Simulation summary

According to PET-OMat-S (machine-learned potential), rhombohedral Sn2Ge3S2Se3 in R3m (at 0.5 GPa) has an atomic volume of 24.1 Å³/atom.
At the r2SCAN+D3(BJ)-ATM level, orthorhombic Ti3Ir2CuGaAl2 in Amm2 shows a DOS near E_F (about ±0.2 eV) of 0.410 states/eV per atom.
According to optB88-vdW, cubic VIr3 in Pm-3m (+1.5% uniaxial strain along [001]) has a lowest zone-center optical phonon frequency (negative if imaginary) of 104.7 cm^-1.
According to MS-B86bl, tetragonal YSc2InN in P4/mmm (-0.75% uniaxial strain along [110]) has an atomic volume of 19.5 Å³/atom.
At the r2SCAN meta-GGA level, orthorhombic Cs3RbBr4 in Cmmm shows an atomic volume of 47.1 Å³/atom.
As measured, unstrained YTaO4 (P2/c) has a volume of 12.22 Å³/atom (diffraction). At the r2SCAN meta-GGA level, M'-type yttrium orthotantalate (+1% biaxial strain in the (100) plane) shows an atomic volume of 12.4 Å³/atom.
According to r2SCAN meta-GGA, Cs2Sb2SeTe3 in P1 (remark: doubtful: two programs disagree under PBEsol) has a directional harmonic mean hole mass ⟨1/m_h*⟩⁻¹ of 2.478 m_0.
According to DFT-LDA, tetragonal CaMg2Pd3 in P4/mmm (remark: doubtful) has a DOS near E_F (about ±0.2 eV) of 0.374 states/eV per atom.
According to DFT (PBEsol), tetragonal In2SbAs in P-4m2 has an atomic volume of 31.4 Å³/atom.
At the HSE06 hybrid DFT level, Cd2GeSn3Se6 in C2/m (remark: doubtful: it includes the strain energy of another functional's geometry) shows an E_f of -0.39 eV per atom.
At the DFT (PBEsol) level, monoclinic Pb3Zn2STe4 in Cm shows an atomic volume of 33.7 Å³/atom.
According to MACE-MPA-0 (machine-learned potential), tetragonal ScZrCu2 in P4mm has an atomic volume of 17.4 Å³/atom.
At the SOGGA level, trigonal In4P2BiSb in P3m1 shows an elastic constant C44 of 14.88 GPa, a Poisson's ratio (Hill) of 0.324, an isotropic aggregate V_P of 3.617 km/s, a S-wave velocity of the polycrystalline material of 1.846 km/s and a Debye temperature from elastic constants of 197.9 K.
According to SevenNet-0 (machine-learned potential), cubic Ni2Sn in Fd-3m (remark: without LO-TO splitting) has a highest optical phonon frequency at Γ of 313 cm^-1.
According to DFT (PBEsol), SrAuPtSi2 in I-4m2 has an E_f of -0.70 eV per atom.
At the B3PW91 level, cubic perovskite CsCaCl3 in Pm-3m shows an atomic volume of 32.6 Å³/atom.
According to PET-OMat-S (machine-learned potential), tetragonal In2AlNAs2 in I-4m2 (+1% biaxial strain in the (001) plane) has an elastic strain energy of 1.425 meV atom⁻¹ and a mean in-plane stress (negative in compression) of 0.974 GPa.
At the PET-OMAD-S (machine-learned potential) level, AlB2N2P in I-4m2 shows an arithmetic mean of the Voigt and Reuss shear moduli of 161.1 GPa, a Young's modulus (Voigt–Reuss–Hill average) of 382.8 GPa, an elastic constant C11 of 428.8 GPa, an elastic constant C12 of 35.97 GPa, an elastic constant C13 of 130.6 GPa and an elastic constant C33 of 392.0 GPa.
According to PET-OMat-S (machine-learned potential), tetragonal ZrCu2Si2 in I4/mmm has a B_0 of 142 GPa.
At the HSE06 hybrid DFT level, cubic HfNb3CN3 in Pm-3m shows a DOS near E_F (about ±0.2 eV) of 0.369 states/eV per atom.
At the DFT (PBEsol) level, tetragonal CsNaCdS2 in I-4m2 (remark: without LO-TO splitting) shows a highest optical phonon frequency at Γ of 289 cm^-1.
According to WC, WNi2Pt2 in C2/m has a DOS near E_F (about ±0.4 eV) of 0.887 states/eV per atom.
At the HSE06 hybrid DFT level, orthorhombic Na2HgBi in Cmcm shows a calculated E_g of 0.00 eV.
According to r2SCAN meta-GGA, monoclinic ScIn2AlO6 in C2/m has an atomic volume of 11.1 Å³/atom.